Calculated properties

Compound  Symmetry  System  Method  Remark  Result  expt.
pseudocubic Si₃P₄  P4̄3m, no. 215  -  GW (G0W0@PBE)  -  calculated Eg (direct) 1.027 eV  -
Ni₂In₃  P3̄m1, no. 164  +2.4% uniaxial strain along [0001]  SG4  -  density of states N(E) averaged over approximately EF ± 0.2 eV 0.328 states/eV per atom; applied uniaxial stress (σ > 0 for tension) 4.135 GPa  -
silicon (Si)  C2/m, no. 12  +1.2% biaxial strain in the (010) plane  HSE06  -  lowest Γ-point phonon frequency excluding acoustic modes (imaginary reported as negative) 106.5 1/cm  -
CdHfN₂  I4₁/amd, no. 141  -  DD-RSH-CAM  -  calculated band gap 1.51 eV  -
C₂₀H₂₀AsF₆O₄S₁₂  P1̄, no. 2  at 4 GPa  OFR2  -  calculated band gap 0.00 eV  -
GdSbSO₂  Cm, no. 8  -  SevenNet-l3i5 (machine-learned potential)  -  volume per atom 20.4 A^3/atom  -
lithium metaarsenite (LiAsO₂)  P2₁/m, no. 11  -  LDA  doubtful: it relaxed to a cell whose proportions differ from the given one's by over 8%  formation enthalpy -1.67 eV/atom  -
Cd₃N  P6̄m2, no. 187  -  HSE06  -  calculated band gap 0.00 eV  -
C4H10N2O4  P212121  -  r²SCAN+rVV10  -  calculated Eg (direct) 5.367 eV  optical gap = 5.1 eV (single crystal, UV-vis absorbance and diffuse reflectance edge)
Mg₄Au₃In  P4/mmm, no. 123  -  r2SCAN  -  volume per atom 18.5 A^3/atom  -
2H-zinc sulphide  -  -  PET-OMat-S (machine-learned potential)  -  formation enthalpy -0.82 eV/atom  ZnS (β, F-43m): formation enthalpy = -203 kJ/mol
PuRh3  Pm-3m  -  r2SCAN  without LO-TO splitting  highest Γ-point phonon frequency 181 1/cm  -
PbCdSn₂Te₄  I4/mmm, no. 139  -  r2SCAN  -  ρ 6.961 g/cc; mean NN distance 3.093 Å; length of lattice vector a 6.365 Å; c-axis length 12.57 Å; mean bond length between the Te site and its 6 nearest neighbours 3.170 Å  -
Zr4Hf5Ti3V4  I4mm  -  TM  doubtful: it includes the strain energy of another functional's geometry  formation enthalpy 0.13 eV/atom  -
CaCoS2O8  C2/m  spins 120° spiral  HSE06  -  maximum local spin moment 2.751 Bohr magnetons; E − E(parallel-spin start) -1.568 meV per Co atom  -
NbGeO₄  Cmmm, no. 65  -  PBEsol  -  volume per atom 10.6 A^3/atom  -